pyrochlore lutetium stannate / r2SCAN, of the electrons alone, at long wavelengths / birefringence: 0.000 / index of refraction: 2.015
aluminium arsenite (AlAsO3) (No. 148), (0001) surface / HSE06, as a correction to r2SCAN+rVV10 / IP_HSE06: 6.37 eV / HSE06 electron affinity of the most stable surface: 1.28 eV
Ca2Cu12Zn5 (No. 166) / r2SCAN / γ (most stable face and termination): 1.00 J/m2 / electron work function for the energetically most favorable surface orientation and termination: 2.29 eV
β-PdZn (No. 123), neutral palladium vacancy defect / r2SCAN with the RPA's correction / palladium vacancy energy E_vac with the random-phase approximation (RPA) correction: 1.87 eV
MgAl2SiN4 (No. 121), (102) surface / r2SCAN / valence band maximum below the vacuum level: 5.17 eV
Nd2ScSi2 (No. 127), (110) surface / r2SCAN / surface energy: 1.38 J/m2
wurtzite-stannite Cu2HgGeS4 / r2SCANh / volume per atom: 19.9 Å^3/atom; vs expt.: Cu2HgGeS4 (I-42m): volume = 19.84 Å³/atom (diffraction)
half-Heusler titanium nickel stannide / r2SCAN / total magnetic moment per atom: 0.00 μB/atom
LaCo4B (No. 191) / r2SCAN / bulk elastic modulus: 138 GPa
AgZnGaTe3 (No. 20) / r2SCAN / volume per atom: 29.9 Å^3/atom
LiInGeO4 (Pnma) / HSE06 / theoretical min. direct gap: 4.26 eV
ScMn6Ga2Ge4 (No. 187) / r2SCAN / bulk elastic modulus: 90 GPa
TiTa3Si2 (No. 42), (010) surface / r2SCAN / surface energy: 3.02 J/m2
MnFeB2 (No. 11) / r2SCAN / bulk elastic modulus: 234 GPa
Ga2GeTe (No. 122), (110) surface / the study of adsorption in HSE06 (starting from r2SCAN's structures) / E_ads of CO (HSE06): -0.18 eV
Ag3Au3In (No. 176), (0001) surface / r2SCAN / E_vac − E_F: 4.77 eV
W11Al4 (P-1) / r2SCAN / volume per atom: 15.6 Å^3/atom
Bi3CuGe6O18 (No. 1) / r2SCAN / heat of formation: -1.50 eV/atom
Dy3U2Ru4 (No. 12) / r2SCAN / volume per atom: 21.9 Å^3/atom
alpha-gadolinium molybdate, neutral molybdenum vacancy defect, Mo-rich limit / r2SCAN+U / defect formation enthalpy ΔH_f: 10.31 eV
Cs3Ca2F7 (No. 139) / r2SCAN / bulk elastic modulus: 43 GPa
CsCl-type caesium fluoride / HSE06 / theoretical min. direct gap: 7.99 eV
Bi5Cu4S10 (C2/m) / r2SCAN / volume per atom: 22.0 Å^3/atom; vs expt.: volume = 22.17 Å³/atom (diffraction)
MgBe15Sn16P32 (P-4), (101) surface / r2SCAN / surface energy: 1.01 J/m2